Within PBEsol+DMFT, TiPt5 (Cmmm) is found to have a largest lasting moment of a d shell in the paramagnet of 0.040 μB, a largest instantaneous moment of a d shell of 1.545 μB and a mass enhancement of the quasiparticles of 1.016. B2 PdSc was studied in DFT-PBEsol, where its calculated band gap equals 0.00 eV. Experiment gives it a band gap of 0 eV (CsCl type, a metal, no gap). Zn₅Sr (P6/mmm) was studied in DFT-PBEsol, where its volume equals 17.8 Å³ per atom. In the lab, Zn5Sr (Pnma) shows a volume of 19.59 Å³/atom (diffraction). ordered Cs₀.₅Li₀.₅AgTe (P3̄m1) was studied in DFT (LDA), where its volume equals 27.0 Å³ per atom. CuBC4N4 (P-43m) (-4.5% uniaxial strain along [001]) was studied in DFT-r2SCAN, where its energy relative to the unstrained cell equals 1.248 meV/atom and its uniaxial stress, positive in tension equals -0.539 GPa. Within DFT-PBEsol, Zn₂YGe (Amm2) is found to have a volume of 18.1 Å³ per atom. ordered ZrRhAs₀.₅P₀.₅ (P4̄m2) was studied in optB88-vdW, where its mean electron effective mass equals 0.39 electron masses. InWV₂ (P4/mmm) was studied in LDA (VWN), where its density of states within about 0.2 eV of the Fermi level equals 0.995 states/eV per atom and its mean Fermi velocity equals 2.302 10⁵ m/s. GaGd₃O (Pm3̄m) (-3.6% uniaxial strain along [001], other dimensions held) was studied in DFT-PBEsol (remark: not the ground state; without LO-TO splitting), where its highest zone-center phonon frequency equals 501 cm⁻¹. Within rSCAN, Pt₃SrSi₂ (P6/mmm) (remark: doubtful) is found to have a density of states within about 0.2 eV of the Fermi level of 0.473 states/eV per atom. Within HSE12s, V₃S₂ (I4/mmm) is found to have a density of states within about 0.2 eV of the Fermi level of 0.628 states/eV per atom. CaHOF (R3m) was studied in SevenNet-0+D3(BJ) (machine-learned potential), where its volume equals 13.5 Å³ per atom. NiCoNbSi₂ (I4̄m2) was studied in DFT-PBEsol, where its elastic constant C13 equals 154.0 GPa, its elastic constant C33 equals 367.5 GPa, its elastic constant C44 equals 99.07 GPa, its largest spin moment on one atom equals 0.153 μB, its Poisson's ratio (Hill average) equals 0.298 and its longitudinal speed of sound in a polycrystal equals 7.029 km/s. Mg2AgGaTe4 (I-42m) (+1.5% uniaxial strain along [001]) was studied in AM05, where its lowest optical phonon at the zone centre (negative if imaginary) equals 43.60 cm⁻¹. Within DFT-PBEsol, TaAl (P213) (on the lattice of TaSi) is found to have a calculated band gap of 0.00 eV. In experiments on unstrained TaAl (phase not stated), the band gap is 0 eV (metallic, no gap). Within r2SCAN+D3(BJ), SnZrHfSe₆ (P312) (-0.5% biaxial strain in the (0001) plane) is found to have a strain normal to the (0001) plane of 0.276 %.